GaCu4Y5 (No. 123), P = 2 GPa by r2SCAN meta-GGA → change in volume -2.537 %
BiSe2 (bismuth diselenide) (No. 12), -0.75% biaxial strain parallel to (001) by r2SCAN+D3(BJ) → lattice constant a 16.61 Å, lattice constant b 4.131 Å, lattice constant c 12.10 Å, density 7.364 g/cm³, mean distance to the nearest neighbour 2.606 Å, shortest distance from Se to its first shell of neighbours 2.350 Å
NiRhCr5V (No. 25) by PET-OMat-S (machine-learned potential) → formation energy 0.01 eV/atom
tetragonal platinum(II) sulfide, +1.5% biaxial strain parallel to (001) by WC → volume 18.7 Å³/atom; vs lab value: unstrained PtS (P42/mmc): volume = 18.36 Å³/atom (diffraction)
FeCrTa2 (No. 131) by revTPSS → density of states within about 0.4 eV of the Fermi level 0.715 states/eV per atom, spin polarisation near the Fermi level 22.26 %, largest spin moment on one atom 0.657 μB
ZnPt2Ca2 (No. 71) by HSE06 hybrid DFT → formation energy -0.94 eV/atom
CuY4O7 (No. 12) by DFT (PBEsol) → lowest optical phonon at the zone centre (negative if imaginary) 102.6 cm⁻¹
MoMgN2 (No. 156), P3m1-type order, 25% pairs of dissimilar atoms by PET-OMAD-S (machine-learned potential) → volume 9.8 Å³/atom; vs lab value: MoMgN2 (P63/mmc): volume = 9.68 Å³/atom (298 K, diffraction)
ZnBa (No. 62) by DFT (PBEsol) (remark: doubtful) → volume 33.1 Å³/atom
ordered PBr1.5I1.5 (No. 174), P = 3 GPa by r2SCAN+D3(BJ) → density of states within about 0.2 eV of the Fermi level 0.910 states/eV per atom
PtFe2Cr3 (No. 156) by r2SCAN meta-GGA (remark: doubtful) → formation energy 0.34 eV/atom
Ba2NiN2 (I4/mmm) by optB88-vdW (remark: doubtful: the gap is so narrow that the bands may be crossed or inverted) → computed band gap 0.04 eV
Fe6C3N2 (No. 166), P = 6 GPa by r2SCAN meta-GGA → change in volume -2.343 %
hexagonal Gd2O3 (P-3m1), +3.6% shear strain between [11-20] and [1-100] by DFT (PBEsol) → largest spin moment on one atom 6.778 μB, energy relative to the unstrained cell 2.795 meV/atom, shear stress 1.826 GPa
vacancy-ordered double perovskite Rb2PtCl6 (Fm-3m), +1% biaxial strain in the (001) plane, other dimensions held by evGW0@r2SCAN → computed band gap 4.87 eV
Cu2ZrSe2Te (Imm2) by PET-MAD-S 1.6 (machine-learned potential) → formation energy -0.61 eV/atom
ScTi2VO6 (R3), R3 order with 88% unlike pairs by DFT (PBEsol) (remark: doubtful) → formation energy -2.99 eV/atom
HgCdSSe (No. 46), +3% biaxial strain parallel to (001) by Stillinger-Weber (force field) → volume 27.2 Å³/atom
Mn3Si (Pm-3n) by HSE06 hybrid DFT (remark: doubtful) → formation energy 0.07 eV/atom; vs lab value: Mn3Si (Fm-3m): formation enthalpy = -137 kJ/mol (298 K)
Sr2Ta2O7 (Cmcm) by HSE06 hybrid DFT → computed band gap 4.39 eV; vs lab value: band gap = 4.6 eV
LaLuAsBi (No. 160) by MACE-MPA-0 (machine-learned potential) → volume 29.6 Å³/atom
ZnAg2Sc (No. 225) by PET-MAD-S 1.6 (machine-learned potential) → lowest optical phonon at the zone centre (negative if imaginary) 102.8 cm⁻¹
HfRh4In2Si (P4/mmm), +2% biaxial strain in the (001) plane by r2SCAN+SOC (remark: doubtful) → energy relative to the unstrained cell 6.841 meV/atom
UBa2Na2O2S4 (No. 2) by LDA+U+SOC → computed band gap 1.49 eV